At the PBEsol level, sulfur replacing tellurium in Pd2Te3 (R-3c, no. 167) (1/18 substitution) shows an a of 7.067 Å, a cell parameter along the c axis of 16.15 Å, an average distance from the dopant site to its 4 nearest neighbors of 2.499 Å and a relative change in mean atomic volume of -1.442 %. At the HSE06 level, Cd substituting for Zn in Mg2ZnS3 (Cc) (1 in 6) shows an a of 6.868 Å, a length of lattice vector b of 11.90 Å, a cell parameter along the c axis of 6.868 Å, an average distance from the dopant site to its 4 nearest neighbors of 2.527 Å and a relative change in mean atomic volume of 1.344 %. At the r2SCAN level, yttrium replacing palladium in VPd3 (Pm-3m, no. 221) (1/24 substitution) shows an a of 3.920 Å, an average distance from the dopant site to its 12 nearest neighbors of 2.857 Å and a relative change in mean atomic volume of 2.958 %. At the r2SCAN level, Bi substituting for Hf (site 1 of 2) in Hf3ZrN4 (P63/mmc) (5.56% Bi) shows an a of 3.192 Å, a cell parameter along the c axis of 21.61 Å, an average distance from the dopant site to its 6 nearest neighbors of 2.499 Å and a relative change in mean atomic volume of 2.196 %. At the r2SCAN level, alpha-La2W2O9 shows an a of 7.048 Å, a length of lattice vector b of 7.296 Å and a cell parameter along the c axis of 7.305 Å. Experiment gives it a = 7.249, b = 7.288, c = 7.043 Å (neutron powder diffraction, on the paper's own axes). At the r2SCAN level, PbGe2F6 (C2/m, no. 12) shows an a of 9.977 Å, a length of lattice vector b of 6.806 Å, a cell parameter along the c axis of 4.558 Å, a mass density of 5.079 g cm⁻³, an average nearest-neighbor distance ⟨d_NN⟩ of 1.934 Å and a β angle of the conventional unit cell of 99.76 deg. At the r2SCAN level, Cu substituting for Pt (site 2 of 3) in Pt3Al (P4/mbm) (1 in 24) shows an a of 5.450 Å, a cell parameter along the c axis of 7.891 Å, an average distance from the dopant site to its 13 nearest neighbors of 2.785 Å and a relative change in mean atomic volume of -0.658 %. At the PBEsol level, Ta2W3Mo4 (P-3m1, no. 164) shows an a of 4.466 Å and a cell parameter along the c axis of 8.266 Å. According to r2SCAN, iridium replacing copper (site 1 of 2) in Cu3Nb2O8 (P-1, no. 2) (1/6 substitution) (remark: not the ground state) has an a of 5.287 Å, a length of lattice vector b of 5.741 Å, a cell parameter along the c axis of 5.832 Å, an average distance from the dopant site to its 4 nearest neighbors of 2.001 Å and a relative change in mean atomic volume of -2.372 %. At the r²SCAN+rVV10 level, h-BN (P63/mmc) shows an a of 2.502 Å, a cell parameter along the c axis of 6.460 Å, a mass density of 2.353 g cm⁻³, an average nearest-neighbor distance ⟨d_NN⟩ of 1.445 Å and an average distance from N to its 3 nearest neighbors of 1.445 Å. In the lab, BN (P63/mmc) shows a = 2.504, c = 6.661 Å (hexagonal (layered)) and a density of 2.25 g/cm³ (graphite-like, crystal specific gravity). According to r2SCAN, lanthanum replacing strontium in SrTi4O8 (R-3m, no. 166) (1/4 substitution) has an a of 5.895 Å, a cell parameter along the c axis of 17.89 Å, an average distance from the dopant site to its 6 nearest neighbors of 2.479 Å and a relative change in mean atomic volume of -0.821 %. According to r2SCAN, strontium replacing yttrium (site 1 of 2) in hexagonal YGaO3 (P63cm, no. 185) (1/6 substitution) has an a of 6.101 Å, a cell parameter along the c axis of 11.73 Å, an average distance from the dopant site to its 7 nearest neighbors of 2.490 Å and a relative change in mean atomic volume of 2.506 %. At the r2SCAN level, vanadium replacing tantalum (site 5 of 7) in Ta7WC4 (Pm, no. 6) (1/14 substitution) shows an a of 5.351 Å, a length of lattice vector b of 3.092 Å, a cell parameter along the c axis of 9.761 Å, an average distance from the dopant site to its 3 nearest neighbors of 2.090 Å and a relative change in mean atomic volume of -1.180 %. At the r2SCAN level, Hf3Co2Au3 (P-62m) shows an a of 6.970 Å and a cell parameter along the c axis of 3.191 Å. At the r2SCAN level, Hf2Ga2Al (P4/mbm) shows an a of 6.641 Å and a cell parameter along the c axis of 4.012 Å. At the r2SCAN level, zirconium replacing titanium in TiRuAl5 (P4/mmm, no. 123) (1/4 substitution) shows an a of 4.129 Å, a cell parameter along the c axis of 6.672 Å, an average distance from the dopant site to its 12 nearest neighbors of 2.901 Å and a relative change in mean atomic volume of 1.469 %. At the r2SCAN level, titanium replacing vanadium in Hf2VN3 (P-3m1, no. 164) (1/4 substitution) (remark: doubtful) shows an a of 3.151 Å, a cell parameter along the c axis of 7.505 Å, an average distance from the dopant site to its 6 nearest neighbors of 2.150 Å and a relative change in mean atomic volume of 0.561 %. At the r2SCAN level, Hf substituting for Pd in B2 PdAl (Pm-3m) (6.25% Hf) shows an a of 3.073 Å, an average distance from the dopant site to its 8 nearest neighbors of 2.764 Å and a relative change in mean atomic volume of 2.196 %. According to r2SCAN, Ga substituting for Zn in stannite CuZn2InS4 (I-42m) (1 in 8) has an a of 5.475 Å, a cell parameter along the c axis of 11.02 Å, an average distance from the dopant site to its 4 nearest neighbors of 2.397 Å and a relative change in mean atomic volume of 1.348 %. At the r2SCAN level, ordered RhAs0.5Sb0.5 (P21/c, no. 14) shows an a of 7.487 Å, a length of lattice vector b of 6.310 Å, a cell parameter along the c axis of 5.807 Å and a β angle of the conventional unit cell of 90.19 deg. At the r2SCAN level, TaRh (P21/m, no. 11) shows an a of 2.829 Å, a length of lattice vector b of 4.588 Å and a cell parameter along the c axis of 4.903 Å. At the r2SCAN level, gallium replacing aluminum (next to 4 Rh and 4 Ru) in RuRhCoAl3 (P4mm, no. 99) (1/12 substitution) shows an a of 2.940 Å, a cell parameter along the c axis of 8.775 Å, an average distance from the dopant site to its 8 nearest neighbors of 2.573 Å and a relative change in mean atomic volume of 0.168 %. According to r2SCAN, Ca4Mg (I4/m) has an a of 9.757 Å, a cell parameter along the c axis of 4.062 Å, a mass density of 1.585 g cm⁻³, an average nearest-neighbor distance ⟨d_NN⟩ of 3.449 Å and a shortest interatomic contact of 3.449 Å. According to r2SCAN, CaLaAsSe (R3m, no. 160) has an a of 4.333 Å and a cell parameter along the c axis of 20.95 Å.